First-principles data

GaNi2Ti (P4/mmm)
functional: LDA
density of states within about 0.2 eV of the Fermi energy: 0.810 states/eV per atom
mean Fermi speed: 2.641 10⁵ m/s

PdSrP (P-6m2)
functional: OFR2
density of states within about 0.2 eV of the Fermi energy: 0.465 states/eV per atom
mean Fermi speed: 5.799 10⁵ m/s

InCu3 (0001) (P6_3/mmc), 8.6 Å thin film
functional: MS-PBEl
density of states within about 0.2 eV of the Fermi energy: 0.377 states/eV per atom

NbSi2C3 (010) (Imm2), 9.7 Å thin film
functional: vdW-DF-cx
density of states within about 0.2 eV of the Fermi energy: 0.272 states/eV per atom

UAs2 (uranium diarsenide) (P4/nmm)
functional: r²SCAN
density of states within about 0.2 eV of the Fermi energy: 1.025 states/eV per atom
spin polarisation near the Fermi level: 69.00 %
maximum atom-resolved spin moment: 1.686 μB
experiment: ordered moment 1.61 μB (for U)

AlRh2Sc3 (110) (P4/mmm), 9.1 Å thin film
functional: r²SCAN
remark: doubtful
density of states within about 0.2 eV of the Fermi energy: 0.659 states/eV per atom

Rh4RuHf5, (110) thin film, around 9 angstroms thick, outermost rhodium swapped out for copper
functional: HSE06
density of states within about 0.2 eV of the Fermi energy: 0.758 states/eV per atom

In3Ti4Hf2 (100) (C2/m), 6.9 Å thin film
functional: r²SCAN
density of states within about 0.2 eV of the Fermi energy: 1.028 states/eV per atom

SnAg (100) (I4/m), 5.3 Å thin film
functional: GAM
remark: doubtful
density of states within about 0.2 eV of the Fermi energy: 0.478 states/eV per atom

Nb2Ti2CN3 (110) (P4/mmm), 6.5 Å thin film
functional: r2SCAN+D3(BJ)
remark: doubtful
density of states within about 0.2 eV of the Fermi energy: 0.449 states/eV per atom

Al3IrNb2 (10-10) (P6_3/mmc), 13.4 Å thin film
functional: MS0
density of states within about 0.2 eV of the Fermi energy: 0.462 states/eV per atom

CoNi4 (I4/m)
functional: r2SCAN+SOC
density of states within about 0.2 eV of the Fermi energy: 1.161 states/eV per atom
maximum atom-resolved spin moment: 1.965 μB
largest orbital moment magnitude on any atom: 0.078 μB

Co3FeSc4 (100) (I4/mmm), 4.3 Å thin film
functional: HISS
density of states within about 0.2 eV of the Fermi energy: 0.445 states/eV per atom
spin polarisation near the Fermi level: 8.42 %
maximum atom-resolved spin moment: 3.056 μB

MnRaSbF (100) (P4/nmm), 6.7 Å thin film
functional: HSE06
remark: not the ground state
density of states within about 0.2 eV of the Fermi energy: 0.246 states/eV per atom
spin polarisation near the Fermi level: 99.42 %
maximum atom-resolved spin moment: 4.218 μB

IrGe (Pnma)
functional: r²SCAN
density of states within about 0.2 eV of the Fermi energy: 0.524 states/eV per atom

NiPd3Co2 (11-20) (P3m1), 5.3 Å thin film
functional: r²SCAN
density of states within about 0.2 eV of the Fermi energy: 0.979 states/eV per atom
spin polarisation near the Fermi level: -52.99 %
maximum atom-resolved spin moment: 2.186 μB

InBi (indium monobismuthide), (010) thin film, thickness ≈ 8 Å, indices referred to the ordered cell
functional: r²SCAN
remark: doubtful
density of states within about 0.2 eV of the Fermi energy: 0.530 states/eV per atom

YZn2Ge2 (Cmcm), (001) surface, 7.9 Å film
functional: HISS
density of states within about 0.2 eV of the Fermi energy: 0.389 states/eV per atom

Cu3Pt (100) (I4/mmm), 5.6 Å thin film
functional: LDA
density of states within about 0.2 eV of the Fermi energy: 0.383 states/eV per atom

PtIr3 (110) (P4/mmm), 9.6 Å thin film
functional: LDA
density of states within about 0.2 eV of the Fermi energy: 1.282 states/eV per atom

In7Pd2Ca (100) (I4/mmm), 4.6 Å thin film
functional: r2SCAN+SOC
density of states within about 0.2 eV of the Fermi energy: 0.668 states/eV per atom

Au2Cu8Si, (100) film, about 13 Å thick (on the ordered crystal's own axes), with Ag for the outermost Au
functional: PBEsol
remark: doubtful
density of states within about 0.2 eV of the Fermi energy: 0.279 states/eV per atom

Al3Rh2Nb, (110) thin film, ≈8-Å-thick layer with the outermost Al substituted by Cu, indices in the ordered crystal's lattice basis
functional: HSE06
density of states within about 0.2 eV of the Fermi energy: 0.380 states/eV per atom

PdNiSn (P21/m)
functional: LDA
density of states within about 0.2 eV of the Fermi energy: 0.397 states/eV per atom

Al4Ni3Ru2Ti, (110) thin film, around 8 angstroms thick, outermost aluminum swapped out for platinum
functional: MS-PBEl
density of states within about 0.2 eV of the Fermi energy: 0.755 states/eV per atom

AlTa (110) (I4_1/amd), 11.1 Å thin film
functional: HSE06
density of states within about 0.2 eV of the Fermi energy: 0.468 states/eV per atom

NbTi2C3 (P-3m1)
functional: LDA
density of states within about 0.2 eV of the Fermi energy: 0.283 states/eV per atom

Ga4Ti2Ca (100) (I4/mmm), 3.4 Å thin film
functional: PBEsol
remark: doubtful
density of states within about 0.2 eV of the Fermi energy: 1.084 states/eV per atom

In2PAs (110) (P4/mmm), 8.3 Å thin film
functional: PBEsol
density of states within about 0.2 eV of the Fermi energy: 0.676 states/eV per atom

YCaSeS (R3m)
functional: HSE06
density of states within about 0.2 eV of the Fermi energy: 0.308 states/eV per atom
mean Fermi speed: 7.017 10⁵ m/s

NpRu2Si2 (I4/mmm), (100) surface, 8.2 Å film
functional: r²SCAN
density of states within about 0.2 eV of the Fermi energy: 0.690 states/eV per atom
spin polarisation near the Fermi level: 30.16 %
maximum atom-resolved spin moment: 3.800 μB

CaZn2Si2 (I4/mmm), (100) surface, 8.3 Å film
functional: PBEsol
remark: doubtful
density of states within about 0.2 eV of the Fermi energy: 0.304 states/eV per atom